DFT results

As measured, GeTe (Fm-3m) has a volume of 27.27 Å³/atom (diffraction).
Task: estimate the DFT (LDA) result for α-GeTe (space group R3m, rhombohedral).
Answer: volume 26 Å³/atom

Q: What does DFT-HSE06 give for trigonal Nb2Ru (space group P-3m1, trigonal) (at 4 GPa) (remark: without LO-TO splitting)?
A: The top optical phonon is 263 cm-1.

Q: What does SevenNet-l3i5 (machine-learned potential) give for tetragonal Nb3Ru4Cu (space group I4/mmm, tetragonal) (-3.6% equibiaxial strain in (001))?
A: The lowest optical phonon at the zone centre (negative if imaginary) is 56.08 cm⁻¹.

Task: estimate the SevenNet-0 (machine-learned potential) result for MgHf4InC2 (space group P-6m2).
Answer: volume 18 Å³/atom

In experiments on RbO3Br (R3m), the formation enthalpy is -367.3 kJ/mol.
Task: estimate the PBEsol+D3(BJ) result for RbO3Br (space group R3m) (remark: doubtful: it includes the strain energy of another functional's geometry).
Answer: energy of formation -0.8 eV/atom

Task: estimate the MACE-MPA-0 (machine-learned potential) result for hexagonal LiCaP (space group P63/mmc, hexagonal) (remark: without LO-TO splitting).
Answer: top optical phonon 422 cm-1

Q: What does PET-MAD-S 1.6 (machine-learned potential) give for SnGe3 (space group R3m) (remark: without LO-TO splitting)?
A: The top optical phonon is 273 cm-1.

Q: What does r2SCAN+rVV10 give for tetragonal RhAg5 (space group P4/mmm, tetragonal)?
A: The energy of formation is 0.1 eV/atom.